{"compound": "NaTlInNbTe4", "space_group": "I222", "method": "PET-OMat-S (machine-learned potential)", "enthalpy of formation [eV/atom]": -0.40}
{"compound": "MgY2Cu", "space_group": "P4mm", "method": "GGA-PBEsol", "enthalpy of formation [eV/atom]": -0.03}
{"compound": "Sn2GeSi5", "space_group": "Cmm2", "method": "GFN1-xTB (tight binding)", "minimum optical phonon frequency ω_min at the Γ point (imaginary modes negative) [cm-1]": 50.76}
{"compound": "zinc-blende mercury(II) selenide", "system": "-2% biaxial strain in the (111) plane", "method": "GGA-PBEsol", "remark": "without LO-TO splitting", "top zone-centre optical mode [cm-1]": 132, "measured": "unstrained HgSe (F-43m): highest zone-centre phonon = 133 cm⁻¹ (90 K, Raman scattering)"}
{"compound": "PbSi3", "space_group": "C2/m", "system": "on the lattice of GeSi3", "method": "r2SCAN meta-GGA", "minimum optical phonon frequency ω_min at the Γ point (imaginary modes negative) [cm-1]": -26.36}
{"compound": "zinc-blende CdTe", "space_group": "F-43m", "method": "PBEsol+D3", "calculated energy gap [eV]": 0.84, "measured": "band gap = 1.43 eV (zincblende, 298 K)"}
{"compound": "Cd3Zn3S2Se4", "space_group": "P3m1", "method": "PET-OMat-S (machine-learned potential)", "enthalpy of formation [eV/atom]": -0.65}
{"compound": "HfAgSn", "space_group": "P6_3mc", "method": "GGA-PBEsol", "c33 [GPa]": 149.1, "c44 [GPa]": 52.71, "Drude plasma energy ħω_p averaged over directions [eV]": 3.193, "intraband plasma frequency ωp (E ∥ ab) [eV]": 2.195, "directionally averaged resistivity–mean free path product [10⁻¹⁶ Ω m²]": 26.03, "basal-plane resistivity scaling figure of merit (ρ0λ) [10⁻¹⁶ Ω m²]": 51.88}
{"compound": "niobium(II) oxide", "space_group": "Pm-3m", "method": "DFT-LDA", "cell volume per atom [Å³ per atom]": 12.3, "measured": "volume = 12.44 Å³/atom (diffraction)"}
{"compound": "CsKNaLuF6", "space_group": "I-4", "method": "r²SCAN+SOC", "enthalpy of formation [eV/atom]": -3.57}
{"compound": "RhCuAl4", "space_group": "R-3m", "method": "PET-MAD-S 1.6 (machine-learned potential)", "G_Hill [GPa]": 42.94, "isotropic Young's modulus in the Voigt–Reuss–Hill (VRH) scheme [GPa]": 113.4, "c11 [GPa]": 152.8, "c12 [GPa]": 84.94, "c13 [GPa]": 71.64, "c33 [GPa]": 187.3}
{"compound": "SnSi3O8", "space_group": "Pmmm", "method": "rigid-ion Morse (force field)", "remark": "without LO-TO splitting", "top zone-centre optical mode [cm-1]": 1012}